[rSCAN] wurtzite BP (P63mc), (10-10) surface, 8.3 Å film: electron affinity (EA) = 4.48 eV
[DFT-PBE] ilmenite-type MnNiO₃ (0001), t_film = 4.6 Å (remark: not the ground state; doubtful): electron affinity (EA) = 5.16 eV
[r2SCAN+rVV10] trigonal SnGe₂SSe₂ (112̄0) (P3m1), t_film = 5.9 Å: electron affinity (EA) = 4.11 eV
[HSE06@PBE] orthorhombic HfGeTe₄ (110) (Cmc2₁), t_film = 11.5 Å: electron affinity (EA) = 4.10 eV
[r2SCAN+SOC] MgTe, film, in (001) orientation,, ≈12-Å-thick layer: electron affinity (EA) = 4.04 eV
[DFT (r2SCAN)] rhombohedral In₂NAs (112̄0) (R3m), t_film = 5.8 Å: electron affinity (EA) = 4.57 eV
[rev-vdW-DF2] orthorhombic GeSe, 2D slab, 2-layer stack: electron affinity (EA) = 3.73 eV [expt.: GeSe (Pnma): electron affinity = 4.27 eV (ionisation energy less the band gap)]
[r2SCAN+D4] alpha-quartz SiO2 (P3221), (0001) surface, 5.5 Å film: electron affinity (EA) = 4.37 eV [expt.: SiO2 (amorphous): electron affinity = 0.9 eV (300 K, approximate)]
[PBEsol+D3(BJ)] MgZnSe2 (R-3m), (10-10) surface, 5.5 Å film: electron affinity (EA) = 4.18 eV
[DFT-PBE] hexagonal InGaO₃ (101̄0), t_film = 11.4 Å: electron affinity (EA) = 4.65 eV
[DFT-PBEsol] InBP2 (R3m), (11-20) surface, 3.7 Å film: electron affinity (EA) = 4.25 eV
[r2SCAN+D3(BJ)] orthorhombic AlNbO₄ (010) (Pbcn), t_film = 11.3 Å: electron affinity (EA) = 3.91 eV
[hybrid DFT (HSE06)] ZrO2, (001) film, about 8 Å thick, with S for the outermost O: electron affinity (EA) = 4.80 eV
[vdW-DF] monoclinic ordered Hf₀.₅Zr₀.₅S₂ (P2₁/m), 2D slab, 2-layer stack: electron affinity (EA) = 5.30 eV
[DFT-PBE] PbFCl-type SrFBr (100), t_film = 6.3 Å: electron affinity (EA) = 1.69 eV
[DFT (r2SCAN)] tetragonal SnWO₄ (110) (I4₁md), t_film = 4.8 Å: electron affinity (EA) = 2.75 eV
[HSE06@PBE] orthorhombic InGa₂PAs₂ (100) (Imm2), t_film = 6.1 Å: electron affinity (EA) = 4.47 eV
[HSE06@PBE] tetragonal ordered Ge₀.₅Si₀.₅O₂ (100) (P4̄2₁m), t_film = 6.5 Å: electron affinity (EA) = 5.07 eV
[r2SCAN+D3(BJ)] InS (P-6m2), sheet, 2 layers: electron affinity (EA) = 4.51 eV
[hybrid DFT (HSE06)] monoclinic ordered Zr₀.₅Ti₀.₅PCl (Pm), 2D slab, 2-layer stack (remark: doubtful): electron affinity (EA) = 5.07 eV
[PBE+D3] tetragonal BeCdSn₂P₄ (100) (I4̄), t_film = 14.2 Å: electron affinity (EA) = 4.49 eV
[DFT (LDA)] trigonal PtS₂ (P3̄m1), 2D slab, 3-layer stack: electron affinity (EA) = 4.82 eV
[DFT (LDA)] CuI (P3m1), sheet, 1 layer: electron affinity (EA) = 2.72 eV [expt.: CuI (F-43m): electron affinity = 3 eV]
[DFT-PBEsol] ZrTiSeS₃O₂, 2D slab (remark: doubtful): electron affinity (EA) = 4.59 eV
[DFT (r2SCAN)] GaSe (P-6m2), sheet, 4 layers: electron affinity (EA) = 3.90 eV [expt.: GaSe (phase not stated): electron affinity = 3.35 eV]
[hybrid DFT (HSE06)] Mg₂ZnO₃, film, in (001) orientation,, approximately 9 Å thick, {110} in cubic notation, with cadmium replacing the outermost magnesium: electron affinity (EA) = 3.83 eV
[DFT (LDA)] ScGaN2 (P3m1), (11-20) surface, 5.0 Å film: electron affinity (EA) = 3.24 eV
[DFT-PBE] rhombohedral LaOF (112̄0), t_film = 4.0 Å: electron affinity (EA) = 1.30 eV
[DFT-PBEsol] 4H-SiC (101̄0), H-terminated 10.7 Å slab: electron affinity (EA) = 2.52 eV
[HSE03] rhombohedral TiSiC₂ (112̄0) (R3m), t_film = 8.0 Å: electron affinity (EA) = 3.31 eV
[hybrid DFT (HSE06)] rhombohedral Pt₃SeS₅ (R3), 2D slab, 2-layer stack (remark: doubtful): electron affinity (EA) = 4.79 eV
[DFT-PBE] tetragonal LiAlO₂ (001) (P4₁2₁2), t_film = 9.4 Å: electron affinity (EA) = 2.48 eV